Computed values

* Sc4PtNi2Ge (R-3m, #166): MACE-MPA-0 (machine-learned potential) shear modulus (Hill average) 29.62 GPa, Young's modulus (Hill average) 81.01 GPa, elastic constant C11 161.1 GPa, elastic constant C12 80.69 GPa, elastic constant C13 79.70 GPa, elastic constant C33 123.2 GPa
* FeCo5Ge3 (P63/mcm, #193): PET-OMat-S (machine-learned potential) shear modulus (Hill average) 47.93 GPa, Young's modulus (Hill average) 131.9 GPa, elastic constant C11 287.6 GPa, elastic constant C12 174.4 GPa, elastic constant C13 100.8 GPa, elastic constant C33 274.9 GPa
* Sr3Al2O6 (R-3c, #167): MACE-MPA-0 (machine-learned potential) shear modulus (Hill average) 22.49 GPa, Young's modulus (Hill average) 60.70 GPa, elastic constant C11 132.9 GPa, elastic constant C12 85.18 GPa, elastic constant C13 28.02 GPa, elastic constant C33 91.62 GPa
* Cu2CdSiSe2Te2 (Fmm2, #42): r2SCAN meta-GGA shear modulus (Hill average) 24.38 GPa, Young's modulus (Hill average) 64.30 GPa, Poisson's ratio (Hill average) 0.319, longitudinal speed of sound in a polycrystal 4.039 km/s, transverse speed of sound in a polycrystal 2.083 km/s
* PbGeAs2O8 (C2/m, #12), lattice fixed to that of BaGeAs2O8: SevenNet-l3i5 (machine-learned potential) shear modulus (Hill average) 32.47 GPa, Young's modulus (Hill average) 80.30 GPa, Poisson's ratio (Hill average) 0.236, longitudinal speed of sound in a polycrystal 4.251 km/s, transverse speed of sound in a polycrystal 2.497 km/s, elastic Debye temperature 335.5 K
* Cu4AgSn (C2, #5): MACE-MPA-0 (machine-learned potential) shear modulus (Hill average) 27.77 GPa, Young's modulus (Hill average) 76.81 GPa, Poisson's ratio (Hill average) 0.383, longitudinal speed of sound in a polycrystal 4.010 km/s, transverse speed of sound in a polycrystal 1.747 km/s, elastic Debye temperature 240.2 K
* NiW3 (Fm-3m): EAM (force field) shear modulus (Hill average) 116.9 GPa, Young's modulus (Hill average) 301.3 GPa, elastic constant C11 368.9 GPa, elastic constant C12 171.7 GPa, elastic constant C44 131.0 GPa, Poisson's ratio (Hill average) 0.288
* Ag5Pd3 (P2/m, #10): MACE-MPA-0 (machine-learned potential) shear modulus (Hill average) 37.39 GPa, Young's modulus (Hill average) 100.4 GPa, Poisson's ratio (Hill average) 0.343, longitudinal speed of sound in a polycrystal 3.847 km/s, transverse speed of sound in a polycrystal 1.883 km/s, elastic Debye temperature 245.3 K
* ZrCu4Al8 (I4/mmm, #139): PET-OMat-S (machine-learned potential) shear modulus (Hill average) 51.60 GPa, Young's modulus (Hill average) 133.8 GPa, elastic constant C11 194.3 GPa, elastic constant C12 76.39 GPa, elastic constant C13 70.17 GPa, elastic constant C33 167.4 GPa
* COS (R3m, #160): r2SCAN+D3(BJ) shear modulus (Hill average) 3.98 GPa, Young's modulus (Hill average) 10.01 GPa, elastic constant C11 10.98 GPa, elastic constant C12 4.66 GPa, elastic constant C13 0.79 GPa
* Ba3Al2Ge2 (Immm, #71): PET-MAD-S 1.6 (machine-learned potential) shear modulus (Hill average) 23.52 GPa, Young's modulus (Hill average) 58.42 GPa, Poisson's ratio (Hill average) 0.242, longitudinal speed of sound in a polycrystal 3.901 km/s, transverse speed of sound in a polycrystal 2.276 km/s, elastic Debye temperature 236.9 K
* YAlCO (R-3m, #166): SevenNet-0 (machine-learned potential) shear modulus (Hill average) 71.59 GPa, Young's modulus (Hill average) 184.7 GPa, elastic constant C11 262.0 GPa, elastic constant C12 103.8 GPa, elastic constant C13 105.5 GPa, elastic constant C33 182.5 GPa
* BaSrGe2Se4 (P2/m, #10): r2SCAN meta-GGA shear modulus (Hill average) 28.99 GPa, Young's modulus (Hill average) 72.75 GPa, Poisson's ratio (Hill average) 0.255, longitudinal speed of sound in a polycrystal 4.171 km/s, transverse speed of sound in a polycrystal 2.392 km/s
* PdAu4 (Immm, #71): PET-OMAD-S (machine-learned potential) shear modulus (Hill average) 30.14 GPa, Young's modulus (Hill average) 85.39 GPa, Poisson's ratio (Hill average) 0.416, longitudinal speed of sound in a polycrystal 3.411 km/s, transverse speed of sound in a polycrystal 1.290 km/s, elastic Debye temperature 171.5 K
* Ta3W4 (I4/mmm, #139): PET-OMat-S (machine-learned potential) shear modulus (Hill average) 80.19 GPa, Young's modulus (Hill average) 216.9 GPa, elastic constant C11 367.4 GPa, elastic constant C12 186.2 GPa, elastic constant C13 184.0 GPa, elastic constant C33 359.6 GPa
* TaAuGa2 (P4/mmm): PET-OMat-S (machine-learned potential) shear modulus (Hill average) 39.62 GPa, Young's modulus (Hill average) 108.7 GPa, elastic constant C11 170.1 GPa, elastic constant C12 139.3 GPa, elastic constant C13 116.2 GPa, elastic constant C33 183.5 GPa
* BaBiSbO6 (P312, #149), lattice fixed to that of BaBiAsO6: SevenNet-0 (machine-learned potential) shear modulus (Hill average) 33.13 GPa, Young's modulus (Hill average) 89.94 GPa, elastic constant C11 195.7 GPa, elastic constant C12 121.5 GPa, elastic constant C13 76.06 GPa, elastic constant C33 100.3 GPa
* MgTaPdAu (P4mm, #99): PET-OMat-S (machine-learned potential) shear modulus (Hill average) 50.59 GPa, Young's modulus (Hill average) 133.4 GPa, elastic constant C11 179.0 GPa, elastic constant C12 99.40 GPa, elastic constant C13 93.17 GPa, elastic constant C33 173.5 GPa
* Ga3AlAsBi3 (Pmm2, #25), lattice fixed to that of Ga3AlPBi3: DFT (PBEsol) shear modulus (Hill average) 23.75 GPa, Young's modulus (Hill average) 62.13 GPa, Poisson's ratio (Hill average) 0.308, longitudinal speed of sound in a polycrystal 3.537 km/s, transverse speed of sound in a polycrystal 1.863 km/s, elastic Debye temperature 203.2 K
* TaCoNi2Si5 (Imm2, #44): PET-OMat-S (machine-learned potential) shear modulus (Hill average) 54.34 GPa, Young's modulus (Hill average) 146.2 GPa, Poisson's ratio (Hill average) 0.345, longitudinal speed of sound in a polycrystal 5.902 km/s, transverse speed of sound in a polycrystal 2.867 km/s, elastic Debye temperature 399.0 K
* Cr2Ir (C2/m, #12): PET-OMat-S (machine-learned potential) shear modulus (Hill average) 103.2 GPa, Young's modulus (Hill average) 273.5 GPa, Poisson's ratio (Hill average) 0.325, longitudinal speed of sound in a polycrystal 5.521 km/s, transverse speed of sound in a polycrystal 2.814 km/s, elastic Debye temperature 403.7 K
* LaInCdTeSe2 (Pm, #6): PET-OMAD-S (machine-learned potential) shear modulus (Hill average) 11.97 GPa, Young's modulus (Hill average) 29.62 GPa, Poisson's ratio (Hill average) 0.237, longitudinal speed of sound in a polycrystal 2.454 km/s, transverse speed of sound in a polycrystal 1.440 km/s, elastic Debye temperature 150.9 K
* AgFeI4 (C2): PET-OMat-S (machine-learned potential) shear modulus (Hill average) 2.88 GPa, Young's modulus (Hill average) 6.90 GPa, Poisson's ratio (Hill average) 0.198, longitudinal speed of sound in a polycrystal 1.336 km/s, transverse speed of sound in a polycrystal 0.820 km/s, elastic Debye temperature 76.67 K
* V3IrGaTe8 (R3m): SevenNet-0 (machine-learned potential) shear modulus (Hill average) 12.84 GPa, Young's modulus (Hill average) 35.05 GPa, elastic constant C11 57.44 GPa, elastic constant C12 31.54 GPa, elastic constant C13 37.66 GPa, elastic constant C33 64.71 GPa
* BaTaO3 (Pm-3m): SevenNet-l3i5 (machine-learned potential) shear modulus (Hill average) 77.75 GPa, Young's modulus (Hill average) 204.3 GPa, elastic constant C11 338.5 GPa, elastic constant C12 105.2 GPa, elastic constant C44 58.93 GPa, Poisson's ratio (Hill average) 0.314
* BeK2SiTeSe3 (P1, #1): PET-MAD-S 1.6 (machine-learned potential) shear modulus (Hill average) 15.53 GPa, Young's modulus (Hill average) 39.75 GPa, Poisson's ratio (Hill average) 0.280, longitudinal speed of sound in a polycrystal 3.765 km/s, transverse speed of sound in a polycrystal 2.082 km/s, elastic Debye temperature 228.0 K
* La4TiPS2 (P2/m): PET-OMat-S (machine-learned potential) shear modulus (Hill average) 21.24 GPa, Young's modulus (Hill average) 57.08 GPa, Poisson's ratio (Hill average) 0.344, longitudinal speed of sound in a polycrystal 4.097 km/s, transverse speed of sound in a polycrystal 1.999 km/s, elastic Debye temperature 222.1 K
* Ba2MnTeO6 (Fm-3m, #225): r2SCAN meta-GGA shear modulus (Hill average) 69.21 GPa, Young's modulus (Hill average) 176.5 GPa, elastic constant C11 199.0 GPa, elastic constant C12 96.80 GPa, elastic constant C44 84.79 GPa, largest spin moment on one atom 4.497 μB [experimental value: ordered moment 4.34 μB (for Mn, 2.1 K, neutron powder diffraction)]
* KLaHf2O6 (P4/mmm, #123): r2SCAN meta-GGA shear modulus (Hill average) 101.6 GPa, Young's modulus (Hill average) 257.2 GPa, elastic constant C11 349.9 GPa, elastic constant C12 76.54 GPa, elastic constant C13 105.0 GPa
* Y3MnFeSb3O14 (R-3m): PET-OMat-S (machine-learned potential) shear modulus (Hill average) 86.32 GPa, Young's modulus (Hill average) 218.5 GPa, elastic constant C11 269.0 GPa, elastic constant C12 95.48 GPa, elastic constant C13 105.3 GPa, elastic constant C33 249.0 GPa
* Ta7Co (Im-3m, #229): EAM (force field) shear modulus (Hill average) 57.96 GPa, Young's modulus (Hill average) 156.6 GPa, elastic constant C11 217.1 GPa, elastic constant C12 153.4 GPa, elastic constant C44 86.50 GPa, Poisson's ratio (Hill average) 0.351
* Ta3PdSi3 (C2/m, #12): MACE-MPA-0 (machine-learned potential) shear modulus (Hill average) 62.95 GPa, Young's modulus (Hill average) 172.8 GPa, Poisson's ratio (Hill average) 0.372, longitudinal speed of sound in a polycrystal 5.189 km/s, transverse speed of sound in a polycrystal 2.340 km/s, elastic Debye temperature 317.6 K